Simulation summary

Crystal	Space group	Method	V/N [A^3/atom]	experiment
In1 Li1 O2	No. 166	r²SCAN+rVV10	10.8	-
Ba3 Ga2 N4	No. 52	r²SCAN+rVV10	17.9	volume = 18.23 Å³/atom (diffraction)